{"compound": "SnAgNi2(110) slab", "space_group": "Fm-3m", "system": "4.3 Å film", "method": "PBEsol", "WF [eV]": 4.6}
{"compound": "Cu3Li(100) slab", "space_group": "I4/mmm", "system": "3.6 Å film", "method": "PBE", "WF [eV]": 3.6}
{"compound": "GaAu(001) slab", "space_group": "Pnma", "system": "16.1 Å film", "method": "optB88-vdW", "WF [eV]": 4.4}
{"compound": "bcc W(111) slab", "system": "3.6 Å film", "method": "PBEsol", "WF [eV]": 4.3, "measured": "work function = 4.4 eV (bcc, single crystal, (111) face, thermionic emission)"}
{"compound": "TiMnSe3", "space_group": "R3m", "system": "nanosheet, 3 layers", "method": "rev-vdW-DF2", "remark": "not the ground state; doubtful", "WF [eV]": 5.2}
{"compound": "AlTa(010) slab", "space_group": "Cmmm", "system": "6.3 Å film", "method": "r2SCAN", "WF [eV]": 4.1}
{"compound": "InP", "system": "thin film exposing the (110) face, about 10 Å thick, with Al for the outermost In", "method": "PBE", "WF [eV]": 4.9}
{"compound": "B2 RhSc(110) slab", "system": "6.8 Å film", "method": "rVV10", "remark": "doubtful", "WF [eV]": 4.3}
{"compound": "2H-TaS2", "space_group": "P6_3/mmc", "system": "nanosheet, 1 layer", "method": "optB86b-vdW", "WF [eV]": 6.1, "measured": "TaS2 (P63/mmc): work function = 5.6 eV"}
{"compound": "Al3Ga(100) slab", "space_group": "P2_1/m", "system": "6.6 Å film", "method": "PBEsol", "WF [eV]": 4.1}
{"compound": "Au3Cu", "space_group": "Pm-3m", "system": "(111) surface, 11.5 Å film", "method": "PBEsol", "remark": "doubtful: the k-mesh, or the interpolation on it, may be too coarse", "WF [eV]": 5.2}
{"compound": "PdCoFe2(110) slab", "space_group": "P4/mmm", "system": "5.7 Å film", "method": "PBEsol", "WF [eV]": 4.9}
{"compound": "WTa(010) slab", "space_group": "Cmmm", "system": "9.2 Å film", "method": "PBE", "WF [eV]": 4.8}
{"compound": "Ag3In", "system": "(111) film, about 10 Å thick", "method": "PBEsol", "WF [eV]": 4.5}
{"compound": "Ru2LaP2(101) slab", "space_group": "I4/mmm", "system": "11.4 Å film", "method": "PW91", "WF [eV]": 4.7}
{"compound": "Heusler TiRu2Al", "space_group": "Fm-3m", "system": "(110) surface, 4.3 Å film", "method": "optB88-vdW", "WF [eV]": 4.5}
{"compound": "HfTi2N3", "space_group": "I4/mmm", "system": "(110) surface, 8.7 Å film", "method": "AM05", "WF [eV]": 2.3}
{"compound": "ZrN(10-10) slab", "space_group": "P6_3/mmc", "system": "8.3 Å film", "method": "PBEsol", "WF [eV]": 2.7, "measured": "ZrN (Fm-3m): work function = 3.9 eV"}
{"compound": "PbGe", "space_group": "F-43m", "system": "(110) surface, 6.8 Å film", "method": "LDA", "WF [eV]": 4.7}
{"compound": "Pb3SiC2", "system": "nanosheet", "method": "LDA", "remark": "doubtful", "WF [eV]": 5.0}
{"compound": "MnP-type NiGe(100) slab", "system": "8.0 Å film", "method": "PBE", "WF [eV]": 4.6}
{"compound": "IrTiO4(010) slab", "space_group": "Cmmm", "system": "9.7 Å film", "method": "r2SCAN", "WF [eV]": 6.0}
{"compound": "InAlSe2Te", "space_group": "Cm", "system": "sheet, 1 layer", "method": "LDA", "remark": "doubtful", "WF [eV]": 5.5}
{"compound": "NbTaAsP(010) slab", "space_group": "Imm2", "system": "6.8 Å film", "method": "r2SCAN+rVV10", "WF [eV]": 4.9}